Crystal	Space group	Case	Method	Result	experiment
calcium iodide (CaI2)	Pnma, #62	-	HSEsol+SOC	K_0 12 GPa	-
VTi2C2	P63/mmc	on the lattice of HfTi2C2	DFT-PBEsol	near-Fermi-level density of states (DOS, window half-width ≈ 0.2 eV) 0.489 states/eV per atom	-
FeCaSi2	Cmcm, #63	-	DFT (r2SCAN)	near-Fermi-level density of states (DOS, window half-width ≈ 0.2 eV) 0.514 states/eV per atom; largest local magnetic moment (spin contribution) 2.164 Bohr magnetons	-
laitakarite (Bi4Se3)	-	+1.2% uniaxial strain along [11-20]	rVV10	average volume per atom 32.0 Å3/atom	unstrained Bi4Se3 (R-3m): volume = 30.08 Å³/atom (diffraction)
Ga3AgSr	I4mm, #107	-	DFT (r2SCAN)	average volume per atom 21.3 Å3/atom	-
V2WC	Cmcm, #63	+1% uniaxial strain along [100]	DFT-PBEsol	near-Fermi-level density of states (DOS, window half-width ≈ 0.2 eV) 0.480 states/eV per atom; E(ε) − E(0) 1.222 meV/atom; uniaxial stress (+ tensile, − compressive) 3.606 GPa	-
ZnHg4Se4Te	Imm2, #44	+1% biaxial strain in the (001) plane	DFT (r2SCAN)	average volume per atom 29.5 Å3/atom	-
BaSi7P10	P1	-	hybrid DFT (HSE06)	computed direct gap E_g,dir 1.491 eV	-
MoP	P-6m2	+1.2% shear strain between [11-20] and [0001]	hybrid DFT (HSE06)	near-Fermi-level density of states (DOS, window half-width ≈ 0.2 eV) 0.289 states/eV per atom; mean Fermi velocity ⟨v_F⟩ 7.852 10⁵ m/s; E(ε) − E(0) 1.221 meV/atom; shearing stress (τ) 2.314 GPa	-
Ru5AgCo4	P4/mmm, #123	-2% uniaxial strain along [100]	SevenNet-0 (machine-learned potential)	E(ε) − E(0) 2.116 meV/atom; uniaxial stress (+ tensile, − compressive) -2.789 GPa	-
Tl3AgAu2Ca3	P-62m, #189	-	SG4	formation energy per atom -0.47 eV/atom	-
W3VTi2	P4/mmm, #123	-	DFT-PBEsol	computed band gap E_g 0.00 eV	-
InAu2Ti	P4/mmm, #123	-	PBEsol+SOC	magnetization M 0.20 μ_B/atom	-
Mg4Sn2S3Se3	Cm	-	DFT-PBEsol	lowest q = 0 optical phonon frequency ν_opt (minus sign if imaginary) 68.80 cm^-1	-
Pt6CrMo	P4/mmm, #123	-	DFT-PBEsol	theoretical density 18.51 g cm⁻³; ⟨d_NN⟩ 2.746 Å; lattice parameter a 3.894 Å; length of lattice vector c 7.798 Å; Mo-site bond length averaged over the 12 nearest neighbours 2.746 Å	-
ZnHgCd4Te6	P3m1, #156	-	hybrid DFT (HSE06)	average volume per atom 34.3 Å3/atom	-